Computed values

According to WC, YFe2O6 (P-31m) has a magnetization M of 0.56 Bohr magnetons per atom.

At the HSE06+D3(BJ) level, C10H24Cu2N4O8 (P-1) (at 4 GPa) (remark: not the ground state) shows a magnetization M of 0.04 Bohr magnetons per atom.

According to r2SCAN+SOC, V3GaC (Pm-3m) (on the lattice of Ti3GaC) has a magnetization M of 0.91 Bohr magnetons per atom.

At the DFT (PBEsol) level, Fe2IrRh3Pt3 (Cm) (+1.5% biaxial strain in the (010) plane, other dimensions held) (remark: not the ground state) shows a magnetization M of 0.73 Bohr magnetons per atom.

At the HSEsol level, Co2PdPtNi5 (P-1) (P-1 order with 100% unlike pairs) shows a magnetization M of 1.01 Bohr magnetons per atom.

At the WC level, TaMn4Mo5 (P4/mmm) shows a magnetization M of 0.48 Bohr magnetons per atom.

According to OFR2, Cr2Pt3Cu (P4/mmm) has a magnetization M of 0.27 Bohr magnetons per atom.

At the PBEsol+SOC level, FeCuAl (P4/nmm) (spins parallel) shows a magnetization M of 0.64 Bohr magnetons per atom.

According to TPSS, beta-O (R-3m) has a magnetization M of 1.00 Bohr magnetons per atom.

At the PBEsol+SOC level, WMnFeZn (F-43m) shows a magnetization M of 0.21 Bohr magnetons per atom.

According to r2SCAN meta-GGA, Nb4W2CoNi (R-3m) (+2% biaxial strain in the (0001) plane) has a magnetization M of 0.34 Bohr magnetons per atom.

At the DFT (PBEsol) level, VCd3 (Pm-3m) shows a magnetization M of 0.64 Bohr magnetons per atom.

At the DFT-LDA level, BaReF6 (R-3) shows a magnetization M of 0.38 Bohr magnetons per atom.

At the DFT (PBEsol) level, Ta5VPt2 (P-4m2) (spins ferromagnetic) shows a magnetization M of 0.06 Bohr magnetons per atom.

At the DFT (PBEsol) level, L12 FePd3 (-1.6% uniaxial strain along [110]) shows a magnetization M of 1.08 Bohr magnetons per atom. As measured, unstrained FePd3 (Pm-3m) has a saturation moment per atom of 1.1 μB (magnetic induction).

At the HISS level, MnRu2As (P4/mmm) (spins 120° spiral) shows a magnetization M of 0.00 Bohr magnetons per atom.

At the MGGAC level, La2MnIr4As3 (P-4m2) (remark: not the ground state) shows a magnetization M of 0.39 Bohr magnetons per atom.

According to HSE06 hybrid DFT, cobalt metastannate (R-3) (-3% uniaxial strain along [0001], other dimensions held) has a magnetization M of 0.60 Bohr magnetons per atom.

At the vdW-DF-cx+U level, Sc2TiVO6 (R3) (remark: not the ground state) shows a magnetization M of 0.30 Bohr magnetons per atom.

According to HSEsol, Sc4ZrFe5 (P4/mmm) (at 4 GPa) (remark: doubtful) has a magnetization M of 0.86 Bohr magnetons per atom.

According to vdW-DF2, Mg2MnIBr5 (Cm) (spins alternating (110) planes) has a magnetization M of 0.00 Bohr magnetons per atom.

At the r2SCAN meta-GGA level, CoCuAuNi2 (P4mm) (-0.8% biaxial strain in the (001) plane) shows a magnetization M of 0.59 Bohr magnetons per atom.

At the DFT (PBEsol) level, Na3RuF7 (Cm) (on the lattice of Ag3RuF7) shows a magnetization M of 0.18 Bohr magnetons per atom.

According to r2SCAN meta-GGA, Ti2WCo3AlGe2 (Pm) has a magnetization M of 0.20 Bohr magnetons per atom.